[DFT (PBEsol)] Mn2CoNi (space group #123), (110) surface plane, 6.1 Å film: electron spin polarization in an energy window around E_F = 23.97 %, maximum atom-resolved spin moment = 3.287 μ_B
[DFT (PBEsol)] Pt2Ni2GeSi3 (space group #6): lattice constant a = 5.383 Å, unit cell dimension b = 3.475 Å, c = 5.847 Å, cell angle beta (conventional cell) = 90.33 deg
[PBE+D3(BJ)] TaMoAs2I2 (space group #8): cell volume per atom = 22.5 Å³/atom
[DFT (LDA)] ordered Mg0.8Zn0.2O (space group #71), (010) surface plane, 6.3 Å film (remark: doubtful: it includes the strain energy of another functional's geometry): specific surface energy = 1.32 J m-2
[PW91] IrNiGe2 (space group Pmn21), (100) surface, 7.2 Å film: E_vac − E_F = 4.54 eV
[HSE06@PBE] MgCd2ZnS4 (space group #8): calculated energy gap = 2.71 eV
[r²SCAN+rVV10] ordered Mg0.5Zn0.5O (space group #156), (11-20) surface plane, 6.6 Å film: electron affinity (EA) = 3.39 eV
[DFT (PBEsol)] InGa2N3 (space group #156), point defect Cd_In (site 1 of 2), 1 in 6: lattice constant a = 3.281 Å, c = 16.33 Å, average of the 4 shortest interatomic distances from the doping site = 2.163 Å, change in average atomic volume = -0.039 %
[PBE+D3(BJ)] C, point defect B_C in a sheet, 1 in 32 (remark: doubtful: the moment doesn't fit the electron count, so bands are partly filled on this k-mesh): net magnetic moment of the simulation cell (spin only) = 0.556 μ_B, maximum atom-resolved spin moment = 0.077 μ_B
[SevenNet-0 (machine-learned potential)] orthorhombic NiGe (space group Pnma), (100) surface, 5.4 Å film: specific surface energy = 1.21 J m-2
[PET-OMAD-S (machine-learned potential)] hexagonal close-packed Pb, (0001) surface plane, 11.7 Å film: specific surface energy = 0.28 J m-2 [expt.: Pb (fcc, Fm-3m): mean surface energy 0.61 J/m² (best value, extrapolated to 0 K)]
[r²SCAN+D3(BJ)] rosiaite-type CaSb2O6: cell volume per atom = 13.2 Å³/atom [expt.: volume 13.27 Å³/atom (294 K, diffraction)]